Computed values

## Y2ScGa6 in P6/mmm, no. 191
HSE06 hybrid DFT results
theoretical band gap: 0.00 eV

## Cd2Zn3S2Se3 in Imm2, -1.5% uniaxial strain along [010]
DFT (PBEsol) results
theoretical band gap: 0.95 eV

## AlSiCN in P3m1, no. 156, ε_biax = +3% in the (11-20) plane
mBJ results
theoretical band gap: 4.10 eV

## K3In2Br5 in I4/mmm, no. 139
BLYP results
theoretical band gap: 2.22 eV

## Ag3AsO4 (silver orthoarsenate) in R3c, no. 161
r2SCAN meta-GGA results
theoretical band gap: 0.44 eV
observed: Ag3AsO4 (P-43n): optical gap = 1.55 eV (from a Tauc plot for direct transitions, at an unstated temperature, by diffuse reflectance, on a powder)

## K3In2Cl5 in I4/mmm, no. 139, keeping the K3In2Br5 lattice
r2SCAN meta-GGA results
theoretical band gap: 2.68 eV

## montroydite (mercury oxide) in Pnma, no. 62, ε_biax = +1% in the (001) plane
evGW0@r²SCAN results
theoretical band gap: 2.87 eV
observed: unstrained HgO (montroydite, Pnma): band gap = 1.9 eV

## Ag3AsSe4 in P-43m, no. 215
sX-LDA results
theoretical band gap: 0.00 eV

## CdHg3Te4 in I-42m, no. 121
r²SCANh results
theoretical band gap: 0.31 eV

## Be2Cd2ZnHgS6 in Cm, no. 8, +2.25% shear, axes [100] and [010]
BEEF-vdW results
theoretical band gap: 1.33 eV

## Sc3As2S in Immm, no. 71, 10 GPa
HSE06 hybrid DFT results
theoretical band gap: 0.00 eV

## MoNb5N6 in P-6m2, no. 187
BLYP results
theoretical band gap: 0.00 eV

## Li2LaAlO4 in I-42m, +2.4% biaxial strain in the (110) plane, other dimensions held
r2SCAN meta-GGA results
theoretical band gap: 5.08 eV

## SrCa2SiCl2 in Immm, no. 71, keeping the SrPb2SiCl2 lattice
r²SCAN+rVV10 results
remark: doubtful: the gap is so narrow that the bands may be crossed or inverted
theoretical band gap: 0.14 eV

## CdHg3F8 in Pm, no. 6
DD-PBE0 results
theoretical band gap: 4.23 eV

## LaYO2 in R-3m, at 3 GPa
GAM results
theoretical band gap: 0.00 eV

## SrNi2Si2N in I4/mmm, no. 139, +3% [100] uniaxial strain
HSE06 hybrid DFT results
theoretical band gap: 0.00 eV

## GaPO2S2 in P1, no. 1
DD-RSH-CAM results
theoretical band gap: 5.54 eV

## CdMg7O8 in P3m1, no. 156
r²SCAN+D3(BJ) results
theoretical band gap: 3.15 eV

## cubic cuprous nitride
rev-vdW-DF2 results
theoretical band gap: 0.29 eV
observed: band gap = 1.75 eV

## r-BN in R3m, +1.5% uniaxial strain along [11-20]
GFN1-xTB (tight binding) results
theoretical band gap: 3.97 eV
observed: unstrained BN (3-layer polytype, R3m): optical gap = 5.95 eV (8 K, micro-photoluminescence)

## Pd3TeSe5 in P3m1, no. 156
HSE06+D3(BJ) results
theoretical band gap: 0.00 eV

## Li2CdSiSe4 in I-4, no. 82, -0.8% [100] uniaxial strain
mBJ results
theoretical band gap: 3.53 eV

## V3Al in Cmmm, no. 65
HSE06 hybrid DFT results
theoretical band gap: 0.00 eV
observed: V3Al (phase not stated): band gap = 0 eV (a metal, no gap)